In the lab, CdSe (P63mc) shows a thermal conductivity of 7.2 W/(m K) (polycrystal, 295 K, less the electrons' part, laser flash).
Task: estimate the PET-MAD-S 1.6+D3(BJ) (machine-learned potential) result for sphalerite-type cadmium selenide.
Answer: directionally averaged lattice thermal conductivity κ_L at 300 K 8.696 W/m·K and mean phonon thermal conductivity κ_ph at 300 K, excluding phonon-isotope scattering 9.002 W/m·K